Simulation summary

crystal; symmetry; system; method; remark; result; expt.
ErIrB4; Pbam; -; DFT (r2SCAN); 4f moments left out; net moment 0.00 μB/atom; -
amorphous Sc0.8Hf0.2O0.97N0.42 on 4H-SiC; -; -; r2SCAN with hybrid band edges; "a learned potential made the glass; this method failed a lab check: barrier for electrons"; electron barrier 0.0250 eV; -
In0.5Al0.5As/In0.625Ga0.375As on InP(001); -; -; HSE06 + SOC; -; "electron barrier from the first layer into the second -0.595 eV; hole barrier from the first layer into the second -0.298 eV; theoretical first layer's gap 1.43 eV; theoretical second layer's gap 0.536 eV"; -
P-6m2 MoC(10-10) on P42/mnm SnO2(110); -; -; r2SCAN+rVV10; this method failed a lab check: work of separation; work of separation 1.61 J/m²; -
Ag on InAs (110); -; -; r2SCAN with HSE06 band edges; "this method failed a lab check: a barrier's change between two contacts on one III–V crystal; this method failed a lab check: a barrier's change between two nitrides or other such compounds on Si or Ge"; "electron barrier -0.305 eV; hole barrier 0.555 eV"; -
Tl2Ge2O7; P4_12_12; -; hybrid DFT (HSE06); -; "theoretical least direct gap 2.04 eV; theoretical band gap with spin-orbit coupling 1.91 eV"; -
Fe (110)/V2C (110) (ζ-Fe2N structure); -; -; r2SCAN+rVV10; -; "work of separation 4.22 J/m²; work of adhesion (at most twice the metal's surface energy) 4.22 J/m²; contact angle 60.8 degrees; spacing 1.55 Å"; -
rhombohedral Al2O3 (0001)/hexagonal MoSe2 (0001) heterostructure; -; -; r2SCAN+rVV10 with HSE06 band edges; -; "valence offset (film less substrate) -2.50 eV; conduction offset (film less substrate) 4.30 eV"; -
tetragonal BaNb4O6 (100) on monoclinic TiS3 (001); -; -; r2SCAN+rVV10; -; "shortest distance across 2.44 Å; interface dipole -1.66 eV"; -
orthorhombic SrGd2O4 (100)/monoclinic V2O5 (001) heterostructure; -; -; r2SCAN+rVV10 with HSE06 band edges; 4f levels left out; "valence offset (film less substrate) 1.67 eV; conduction offset (film less substrate) 3.92 eV"; -
tetragonal CaMoO4 (001)/hexagonal CdSe (11-20) heterostructure; -; -; r2SCAN+rVV10 with HSE06 band edges; -; "valence offset (film less substrate) -2.70 eV; conduction offset (film less substrate) 0.663 eV"; -
Ta3W intermetallic; Immm; -; DFT (r2SCAN); -; energy of formation -0.06 eV/atom; -
tetragonal SnO2 (101) on zircon-type HfSiO4 (110); -; -; r2SCAN+rVV10; -; "work of separation 2.18 J/m²; shortest distance across 1.65 Å; interface dipole -0.504 eV"; -
Fm-3m NiSi2(110) on I-43d Bi4Ge3O12(110); -; -; r2SCAN+rVV10; this method failed a lab check: work of separation; work of separation 1.14 J/m²; -
cubic InAs (110) on pyrochlore La2Zr2O7 (110); -; -; r2SCAN+rVV10; -; "work of separation 0.531 J/m²; shortest distance across 2.12 Å; interface dipole 1.18 eV"; -
YNiAl intermetallic; P-62m; (11-20) surface, nonmagnetic calculation; DFT (r2SCAN); -; surface energy 1.49 J/m2; -
monoclinic BiVO4 (010)/chalcopyrite CuBS2 (101) heterostructure; -; -; r2SCAN+rVV10 with HSE06 band edges; -; "valence offset (film less substrate) -2.18 eV; conduction offset (film less substrate) -1.78 eV"; -
hexagonal Mg (10-10) on 1T'-MoTe2 (001); -; -; r2SCAN+rVV10; -; "work of separation 0.639 J/m²; shortest distance across 2.79 Å; contact potential -1.13 eV"; -
olivine-type BeAl2O4 (101)/monoclinic ScAl3N4 (010) [wurtzite (11-20)] heterostructure; -; -; r2SCAN+rVV10 with HSE06 band edges; -; "valence offset (film less substrate) -1.39 eV; conduction offset (film less substrate) 1.97 eV"; -
hexagonal LaCu2 (10-11) on hexagonal AlN (10-10); -; -; r2SCAN+rVV10; this method failed a lab check: work of separation; work of separation 1.93 J/m²; -
hexagonal BN (0001) on trigonal BaMg2Bi2 (0001); -; -; r2SCAN+rVV10; -; "work of separation 0.330 J/m²; shortest distance across 2.89 Å; interface dipole -0.961 eV"; -
La5Si3Br; P6_3/mcm; -; r2SCAN+rVV10; -; volume 27.9 Å³/atom; -
calcium hafnium oxide Ca3Hf2O7; Cmc2_1; partner: Al(001); r2SCAN+rVV10; -; "work of adhesion to Al(001) by r2SCAN+rVV10 1.17 J/m²; wetting ratio with Al(001) by r2SCAN+rVV10 0.48; energy of the interface with Al(001) by r2SCAN+rVV10 1.19 J/m²"; -
anatase HfO2; I41/amd; -; DFT (r2SCAN); -; volume 14.0 Å³/atom; HfO2 (P21/c): volume 11.53 Å³/atom (diffraction)